Computed values

## wurtzite InAs (space group P63mc)
PET-OMAD-S+D3(BJ) (machine-learned potential) results
arithmetic mean of the Voigt and Reuss shear moduli: 23.86 GPa
Young's modulus (Voigt–Reuss–Hill average): 63.01 GPa
C11: 92.36 GPa
C12: 47.68 GPa
C13: 35.16 GPa
C33: 105.9 GPa
experiment: InAs (F-43m): shear modulus 28 GPa, Young's modulus 74 GPa

## MoS2, 2D sheet, +0.8% biaxial strain in its plane
r²SCAN results
E(ε) − E(0): 1.784 meV/atom
average in-plane stress (tensile positive): 1.377 N/m

## SnGeSi4 (space group C222)
GFN1-xTB (tight binding) results
V/N: 23.8 Å3/atom

## BiScSe2Te (space group R3m)
PBE+D3(BJ) results
density ρ: 6.483 g/cc
avg. NN distance rNN: 2.791 Å
length of lattice vector a: 4.068 Å
c-axis lattice parameter: 28.93 Å
avg. NN distance at the Sc site (6 neighbors): 2.827 Å

## rhombohedral As
PBE+D3(BJ) results
lowest zone-center optical phonon frequency (negative if imaginary): 165.2 cm-1

## HfTa4C5 (space group C2/m)
PET-OMAD-S (machine-learned potential) results
B0: 291 GPa

## NbPtSe2Te2 (space group P2/m), at 0.5 GPa
r2SCAN+rVV10 results
theoretical E_gap: 0.00 eV

## Ca3Pb (space group Pm-3m), -1.6% uniaxial strain along [001]
AM05 results
Fermi velocity averaged over the Fermi surface: 2.558 10⁵ m/s

## TiAl2N3 (space group Pmmn)
revPBE results
density of electronic states g(E) within roughly 0.4 eV on either side of the Fermi level: 0.168 states/eV per atom

## Ca4SeTe3 (space group P-4m2)
MS2 results
remark: doubtful: it includes the strain energy of another functional's geometry
formation energy per atom: -1.56 eV atom⁻¹

## Ba3ZrTi2O9 (space group Pmm2)
r²SCAN results
V/N: 13.7 Å3/atom

## Ga2Al4NP5 (space group P3m1)
GFN1-xTB (tight binding) results
B0: 72 GPa

## Mn3Co6Ga2Ge (space group P-3m1), -1.5% uniaxial strain along [11-20]
GGA-PBE results
highest spin moment of any atom: 2.836 Bohr magnetons
uniaxial normal stress (compression negative): -3.729 GPa

## BaSnS2 (space group P21/c), +1% uniaxial strain along [010]
HSE06@PBE results
theoretical lowest direct band-gap energy E_dir: 2.345 eV
experiment: unstrained BaSnS2 (monoclinic, P21/c): band gap 2.4 eV

## BiPO4 (space group Cmmm)
GGA-PBEsol results
density ρ: 7.281 g/cc
avg. NN distance rNN: 1.813 Å
length of lattice vector a: 6.878 Å
unit cell dimension b: 7.000 Å
c-axis lattice parameter: 2.879 Å
avg. NN distance at the P site (6 neighbors): 1.769 Å
experiment: BiPO4 (P21/m): density 6.323 g/cm³

## CuFe (space group P-6m2), -3% biaxial strain in the (10-10) plane
EAM (force field) results
E(ε) − E(0): 12.85 meV/atom
direction-averaged in-plane stress σip (positive for tension): -5.946 GPa

## TaMoS2Te2 (space group P-6m2), +1.6% uniaxial strain along [0001], other dimensions held
rev-vdW-DF2 results
avg. NN distance rNN: 2.630 Å
shortest center-to-vertex distance in the Te coordination polyhedron: 2.813 Å
largest Te–ligand distance in the first coordination shell: 2.813 Å

## EuAg3Hg2 (space group Cmmm)
SevenNet-0 (machine-learned potential) results
V/N: 23.9 Å3/atom

## CeAg2Ga2 (space group I4/mmm)
PET-OMat-S (machine-learned potential) results
lowest zone-center optical phonon frequency (negative if imaginary): 64.50 cm-1

## Ni3HgC (space group Pm-3m)
MACE-MPA-0 (machine-learned potential) results
lowest zone-center optical phonon frequency (negative if imaginary): 108.5 cm-1

## B3P2As (space group I-4m2), +1% uniaxial strain along [100], other dimensions held
GFN1-xTB (tight binding) results
remark: without LO-TO splitting
top zone-centre optical mode: 756 cm-1

## RbCl (space group P63/mmc)
MS2 results
remark: without LO-TO splitting
top zone-centre optical mode: 130 cm-1
experiment: RbCl (Fm-3m): highest zone-centre phonon 118 cm⁻¹ (film, far-infrared transmission)

## Ru3IrCo3 (space group P3m1)
PET-OMat-S (machine-learned potential) results
formation energy per atom: 0.08 eV atom⁻¹

## AgFeO2 (space group R-3m)
PET-OMat-S (machine-learned potential) results
V/N: 11.8 Å3/atom
experiment: volume 12.39 Å³/atom (diffraction)